Calculated properties

| Compound | Symmetry | System | Theory | Remark | net magnetic moment μ [μ_B/atom] | experimental value |
|---|---|---|---|---|---|---|
| tetragonal Co4Cu3 | I4/mmm | keeping the Co4Pd3 lattice | r2SCAN | - | 1.04 | - |
| monoclinic MnReB8 | P2/m | - | r2SCAN | - | 0.08 | - |
| cubic TaCo4Cu | F-43m | - | r2SCAN | doubtful | 0.85 | - |
| rhombohedral Co5In2Ni | R3m | +2% (10-10) biaxial strain, out-of-plane dimension fixed | PBEsol | - | 1.07 | - |
| tetragonal UZn2Ge2 | I4/mmm | - | PBEsol | - | 0.46 | - |
| hcp nickel | P6_3/mmc | +0.75% [0001]/[1-100] shear strain | rMS-RPBEl | - | 0.69 | unstrained Ni (fcc, Fm-3m): saturation moment per atom = 0.604 μB (0 K) |
| monoclinic Rb2TlTb3S6 | C2/m | at 1 GPa | r2SCAN | - | 1.50 | - |
| tetragonal CrNi8 | I4/mmm | - | PBEsol | - | 0.12 | CrNi8 (alloy, Fm-3m): saturation moment per atom = 0.0415 μB (5 K, SQUID magnetometry) |
| FeCuC5N6O | I4mm | - | DD-RSH-CAM | - | 0.07 | - |
| Cu4Ni2SiGeO10 | Cm | +2.25% uniaxial strain along [001] | PBEsol | doubtful: two programs disagree under PBEsol | 0.23 | - |
| cubic CoRu7 | Fm-3m | keeping the CoNi7 lattice | PBEsol | - | 0.00 | - |
| TiBi2FeO6 | R-3 | - | r2SCAN | - | 0.40 | - |
| Hf2VS2Se4 | Cm | +1% biaxial strain in the (001) plane | r2SCAN+D3(BJ) | - | 0.12 | - |
| tetragonal MnAu5Al | P4/mmm | - | LDA (VWN) | - | 0.00 | - |
| tetragonal Ni9AuPb2 | P4/mmm | - | PBEsol | - | 0.15 | - |
| tetragonal RuFe2ZnC | P4/mmm | uniaxially strained by +2.4% along [001] | WC | - | 0.78 | - |
| monoclinic Ni2AgCu5 | C2/m | uniaxially strained by +3% along [001] | HSE06 | - | 0.19 | - |
| tetragonal Y2MnPd4As3 | P-4m2 | - | HSE06 | - | 0.49 | - |
| orthorhombic GdCu2 | Imma | +3% isotropic strain within the (001) plane | HSE06 | - | 2.47 | - |
| triclinic manganese hexafluorotitanate | P-1 | -3% isotropic strain within the (010) plane | r2SCAN | - | 0.00 | - |
| V2SnO6 | P-31m | spins ferromagnetic | WC | - | 0.21 | - |
| tetragonal MnAg3 | P4/mmm | - | SOGGA | - | 0.00 | - |
| orthorhombic ZrTaVMoS8 | Pmm2 | - | r2SCAN | - | 0.09 | - |
| rhombohedral Mn3WO6 | R-3 | uniaxially strained by -1% along [11-20] | PBEsol | not the ground state | 1.50 | - |
| tetragonal Nb2VPt | P4_2/mmc | ferromagnetic order | r2SCAN | - | 0.23 | - |
| TaTi3Co12 | Immm | - | PBEsol | - | 0.68 | - |
| orthorhombic Fe4Ni3Pt2 | Imm2 | - | PBEsol | - | 1.51 | - |
| tetragonal Fe5Pt4Ni4 | I4/m | - | r2SCAN | - | 1.49 | - |
| tetragonal MgV2O4 | I4_1/amd | - | PBEsol+SOC | - | 0.00 | - |
| Ag5Co2S4Br | Imm2 | - | HSE06 | - | 0.00 | - |
| VSnPtSe6 | Cm | spins alternating (110) planes | rVV10 | - | 0.00 | - |
| Fe3Sn | P63/mmc | - | LDA | - | 1.57 | saturation moment per atom = 1.7 μB (single crystal, 2 K, SQUID magnetometry) |